[r2SCAN+rVV10 with HSE06 band edges] AgAlSiSe4 (space group I-4), substitutional P impurity at the Si site, in the growth that favours it most: defect formation energy ΔH_D,q (q = +1, E_F = E_V) = -0.27 eV, defect formation energy ΔH_D,q (q = 0, E_F = E_V) = 1.29 eV, defect formation energy ΔH_D,q (q = -1, E_F = E_V) = 3.15 eV
[r2SCAN] Fe6Ge5 (space group C2/m), (021) face, Ge (out of 3 Ge) termination above 2 Ge (out of 3 Ge) and 2 Fe: surface energy γ = 1.2 J m-2
[r2SCAN+rVV10 with HSE06 band edges] MgHg2S3 (space group Imm2), substitutional Al impurity at the Mg site, in the growth that favours it most: defect formation energy ΔH_D,q (q = +1, E_F = E_V) = -1.31 eV, defect formation energy ΔH_D,q (q = 0, E_F = E_V) = 0.22 eV
[r2SCAN] CoAs2 (space group P21/c), (100) surface, ending in As over Co, from the bulk band edges: ionisation energy = 4.9 eV
[r2SCAN+rVV10 with HSE06 band edges] MgCdTe2 (space group I-42d), substitutional Li impurity at the Cd site (remark: further charges may be stable): no. of unpaired e⁻ (charge 0) = 1, no. of unpaired e⁻ (charge -1) = 0.00
[r2SCAN with HSE06 band edges] CdZn3S4 (space group P-43m), S interstitial: zero-phonon energy for electron capture at a centre of charge +1 = 2.26 eV, Franck–Condon shift for electron capture at charge +1 = 0.36 eV, average vibrational quantum for electron capture by a centre of charge +1 = 41 meV, S (Huang–Rhys, lower bound) for e⁻ capture at q = +1 = 8.8, classical activation energy for non-radiative electron capture by a centre of charge +1 = 2.49 eV, photoluminescence peak energy for radiative recombination of a conduction-band electron with the defect in charge state +1 = 1.90 eV
[r2SCAN with HSE06 band edges] Bi4Cu4S9 (space group Pnma), Cl on S's site, site 4c at 0.03 0.25 0.88: (1+/1−) CTL above the VBM = 1.40 eV, (1+/1−) CTL below the CBM = 0.15 eV
[r2SCAN with HSE06 band edges] LaY3O6 (space group C2), vacancy on the Y sublattice, site 4c at 0.25 0.03 0.53, in the growth that favours it most: E_form (E_F at midgap) = 2.28 eV
[HSE06] alpha-silicon nitride, vacancy on the N sublattice, site 2a at 0 0 0.29: FWHM at 300 K of the luminescence from hole capture by a centre of charge -1 = 0.69 eV
[HSE06] SrSc2S4 (space group Pnma), substitutional Cl impurity at the S site, site 4c at 0.38 0.25 0.53: (1+/0) CTL above the VBM = 2.30 eV, (1+/0) CTL below the CBM = 0.03 eV
[r2SCAN] Ca2Zr7O16 (space group R-3), neutral vacancy on the Zr sublattice, site 18f at 0.0 0.37 0.89, Zr-rich: defect formation energy = 14.7 eV
[r2SCAN] Tb2Co3Si5 (space group C2/c): mean atomic volume = 15 A^3/atom [measured: volume = 14.81 Å³/atom (diffraction)]